Computed values

crystal & symmetry & case & method & remark & result & experimental value \\
\hline
Cu2ZnSiO4 (010) surface & C2/m & t_film = 7.0 Å & HSE06 & - & theoretical direct gap Eg,dir 2.350 eV & - \\
CaSb & P6_3/mmc & - & HSE06 & doubtful: it includes the strain energy of another functional's geometry & heat of formation -1.01 eV atom⁻¹ & - \\
Al7P2As3Sb2 & R3m & neutral Vac_Al (site 4 of 7), 56-atom supercell, elemental reference states & rMS-RPBEl & doubtful: it includes the strain energy of another functional's geometry & defect formation energy 3.82 eV & - \\
Mg4NiAu2 & R-3m & (10-10) surface, 3.9 Å film & HSE06 & doubtful: it includes the strain energy of another functional's geometry & γ_surf 1.05 J/m2 & - \\
Y5Ir2 & P-1 & Pd_Ir, 1 out of 8 & GGA-PBEsol & - & substitutional energy 0.30 eV & - \\
W2Cr & I4/mmm & - & SevenNet-0 (machine-learned potential) & - & heat of formation -0.11 eV atom⁻¹ & - \\
ordered NaCl0.8Br0.2 & C2/m & - & HISS & - & theoretical energy gap 6.39 eV & - \\
BaTa6O16 & Amm2 & P substituting for O (site 10 of 10), 3.12% P & OFR2 & - & theoretical largest energy gap near the Fermi level 1.043 eV; theoretical gap between the highest occupied and lowest unoccupied levels 1.043 eV & - \\
Y7FeI12 & R-3 & - & BEEF-vdW & - & maximum local spin moment 0.242 Bohr magnetons & - \\
PdNi3Se6 & R3 & neutral Se vacancy (site 2 of 2), 30-atom cell & HSE12s & - & electronic DOS in a window of about ±0.4 eV centered on the Fermi energy 0.385 states/eV per atom & - \\
CsCdAs & P4/nmm & (100) surface, 6.9 Å film & HSE06 & - & theoretical energy gap 0.84 eV & - \\
BaPbRhGe2 & Fmm2 & - & BEEF-vdW & - & atomic volume 24.9 Å³/atom & - \\
Sr5MgIn4 (110) surface & P4/mmm & t_film = 5.7 Å & HSE06 & - & WF 2.67 eV & - \\
MgPtIn & I4mm & - & GGA-PBEsol & - & electronic DOS in a window of about ±0.2 eV centered on the Fermi energy 0.298 states/eV per atom; Fermi velocity averaged over the Fermi surface 8.671 10⁵ m/s & - \\
Fe2GeO5 & Cmcm & - & HSE06 & - & theoretical energy gap 2.52 eV & - \\
YZrHCl (11-20) surface & R3m & t_film = 7.0 Å & r²SCAN & doubtful: it includes the strain energy of another functional's geometry & γ_surf 0.71 J/m2 & - \\
perovskite InCrO3 & - & - & HLE17 & not the ground state & maximum local spin moment 2.999 Bohr magnetons & ordered moment = 2.5 μB (for Cr, 1.5 K, neutron powder diffraction) \\
Y3TaO7 & Cmcm & Sr_Y (8-fold site), 1 out of 12 & DD-RSH-CAM & doubtful: the cell's symmetry or starting geometry may have kept it from a lower structure & theoretical largest energy gap near the Fermi level 5.037 eV; theoretical gap between the highest occupied and lowest unoccupied levels 0.000 eV; total spin magnetic moment of the cell 1 Bohr magnetons; maximum local spin moment 0.380 Bohr magnetons & - \\
TaW5Mo4 & P4/mmm & - & r²SCAN & - & atomic volume 16.0 Å³/atom & - \\
SnSi8C (11-20) surface & R3m & t_film = 7.5 Å & HISS & doubtful & theoretical energy gap 0.23 eV & - \\
Ba2IrGaN & P4/mmm & Sr substituting for Ba, 1 in 12 & r²SCAN & - & substitutional energy 0.01 eV & - \\
SrSnGeO5 & C2/c & neutral O interstitial, 32-atom cell & GGA-PBEsol & - & maximum host-atom displacement 0.332 angstrom & - \\
Tl2ZrSe3 & P2_1/m & neutral Vac_Se (3-fold site), 24 atoms/cell & r²SCAN & - & theoretical largest energy gap near the Fermi level 1.065 eV; theoretical gap between the highest occupied and lowest unoccupied levels 0.155 eV & - \\
TiSi4TaC6 & P3m1 & P_Si (site 1 of 4), 1 out of 16 & r²SCAN+SOC & - & electronic DOS in a window of about ±0.4 eV centered on the Fermi energy 0.161 states/eV per atom & - \\